Compound & Symmetry & System & Method & Remark & Result & expt. \\
\hline
CsAsS2 & R-3m & - & DFT-HSE06 & - & ρ_calc 4.410 g/cm³; average nearest-neighbour interatomic distance 2.817 Å; lattice parameter along the a axis 3.863 Å; cell length c 23.77 Å; average As-site bond length (6 nearest neighbors) 2.615 Å & - \\
HgCsRbTe & F4̄3m & - & DFT (LDA) & - & calculated lowest direct band-gap energy E_dir 1.913 eV & - \\
Sr₂CAs₂ClBr & Cm & -1.5% uniaxial strain along [010], other dimensions held & DFT-HSE06 & - & frequency of the lowest Γ-point optical mode (negative values denote imaginary frequencies) 36.46 cm-1 & - \\
Zn₂Zr & P6̄2m & - & DFT (LDA) & doubtful: it includes the strain energy of another functional's geometry & ΔE_f -0.3 eV atom⁻¹ & Zn2Zr (Fd-3m): formation enthalpy -0.512 eV/atom (298 K) \\
MgPb₄S₃Se₂ & I4mm & - & DFT-HSE06 & - & calculated lowest direct band-gap energy E_dir 1.202 eV & - \\
NiP2 & Pnnm & - & SCAN & doubtful: it includes the strain energy of another functional's geometry & ΔE_f -0.4 eV atom⁻¹ & NiP2 (C2/c): formation enthalpy -129 kJ/mol (powder, thermochemical tables) \\
W₃S₈O & Cmmm & - & vdW-DF-cx & - & calculated band gap 0.0 eV & - \\
WYN₃ & R3c & at 10 GPa & PET-OMat-S+D3(BJ) (machine-learned potential) & - & cell volume per atom 12 A^3/atom & - \\